DFT results

Ag1 Pd1 Sc1 (P6$_3$/mmc) by LDA → density of electronic states g(E) within roughly 0.2 eV on either side of the Fermi level 0.627 states/eV per atom
Ag3 Au1 Ni2 (P4/mmm) by rSCAN (remark: doubtful: it includes the strain energy of another functional's geometry) → formation energy from the elements 0.2 eV atom⁻¹
Co1 Ge2 Zr1 (P4/nmm) by HSE06 → average volume per atom 16 Å³ per atom
Ga1 Mg1 Ru1 (Pmmm) by r²SCAN → formation energy from the elements -0.2 eV atom⁻¹
Ir2 O8 Ta1 V1 (Immm) by HISS → average volume per atom 11 Å³ per atom
Ag3 Ni1 Pd1 (P2/m), pressurized to 16 GPa by r²SCAN → net spin moment 0.1 Bohr magnetons per atom
Cs1 Nb1 Rb2 Se3 Te1 (Cm) by r²SCAN → electron band mass 1.31 mₑ
Cu3Au-type VPt$_3$ by vdW-DF-cx (remark: without LO-TO splitting) → highest phonon wavenumber at q = 0 (without LO–TO splitting) 188 cm-1
SrCuZn2Ga (Imm2) by HSE12+SOC → average volume per atom 20 Å³ per atom
I1 Mg1 S2 Sb1 (C2/m) by vdW-DF → formation energy from the elements -1.0 eV atom⁻¹
epsilon-Ti$_2$N by MACE-MPA-0 (machine-learned potential) → average volume per atom 12 Å³ per atom; vs experimental value: volume = 12.37 Å³/atom (diffraction)
La1 O4 Ta1 (Cmc2$_1$) by PBEsol → formation energy from the elements -3.3 eV atom⁻¹
Au1 Mo1 V2 (P4/mmm), using the Ti$_2$MoAu cell parameters by HSEsol → minimum optical phonon frequency ω$_{min}$ at the Γ point (imaginary modes negative) 96.34 cm-1
Cu4 Lu4 O4 S1 Se3 (P4mm) by r²SCAN → m$_h$* (harmonic average over directions) 0.628 mₑ
Hf1 In1 Ir1 Ru1 (F$\bar{4}$3m) by r²SCAN → average volume per atom 17 Å³ per atom
Al6 Cu1 Si2 (P$\bar{6}$2m) by PBEsol → theoretical band-gap energy 0.0 eV
Ag1 Pt3 (Pmmm) by r²SCAN → bulk resistivity at room temperature 15 μΩ·cm
Ag1 Au2 Zn1 (P4/mmm), pressurized to 12 GPa by PET-OMAD-S (machine-learned potential) (remark: without LO-TO splitting) → highest phonon wavenumber at q = 0 (without LO–TO splitting) 215 cm-1
Hf1 Mo1 S3 Te1 (P3m1), pressurized to 3 GPa by r²SCAN → density of electronic states g(E) within roughly 0.2 eV on either side of the Fermi level 0.571 states/eV per atom
Cu2 Ge1 P4 Sn1 (I$\bar{4}$) by r²SCAN (remark: without LO-TO splitting) → highest phonon wavenumber at q = 0 (without LO–TO splitting) 348 cm-1
Ga1 Pd1 Rh1 Zn1 (F$\bar{4}$3m) by mBEEF → density of electronic states g(E) within roughly 0.2 eV on either side of the Fermi level 0.425 states/eV per atom, mean Fermi velocity ⟨v$_F$⟩ 5.298 10⁵ m/s
As2 Ba1 Be2 (I4/mmm), using the BaBe$_2$P$_2$ cell parameters by HSE06 → theoretical band-gap energy 0.5 eV
Cl1 I2 (C2) by rVV10 → highest phonon frequency at q = 0 for the cell used in the calculation 230.8 cm-1
Ba2 I1 N1 (R$\bar{3}$m) by HSE06 → theoretical band-gap energy 2.0 eV
Cs1 F7 Sc2 (Cmmm) by PBEsol → K$_0$ 82 GPa
Ge5SSeTe3 (Cm), +2% biaxial strain in the (001) plane, other dimensions held by HSE06 → theoretical min. direct gap 1.086 eV, total energy per atom referenced to zero strain 4.794 meV atom⁻¹, mean in-plane stress (negative in compression) 1.443 GPa
Pb1 Sn1 Te2 (R3m), +2.4% [1$\bar{1}$00] uniaxial strain by optB88-vdW → total energy per atom referenced to zero strain 2.133 meV atom⁻¹, uniaxial stress σ (positive in tension) 0.825 GPa
Sb2Sc2SeS3Te2 (Cm) by AK13 → m$_h$* (harmonic average over directions) 0.733 mₑ
Ag1 Pd2 Sb1 (Fm$\bar{3}$m) by HSE06 → formation energy from the elements -0.5 eV atom⁻¹
CuAu-ordered CuAlSe2 (P-4m2), +1.6% uniaxial strain along [110], other dimensions held by HSE06+D3 → average distance from each atom to its closest neighbor 2.463 angstrom, minimum first-shell distance around Cu 2.463 angstrom, longest Cu–neighbour distance in the first coordination sphere 2.792 angstrom
Cl3 In1 K1 (R3) by PBEsol → average volume per atom 31 Å³ per atom
W2Ni6MgZn3 (I4mm) by MACE-MPA-0 (machine-learned potential) → v$_t$ (polycrystal) 2.552 km/s, θ$_D$ from the mean sound velocity 363.5 K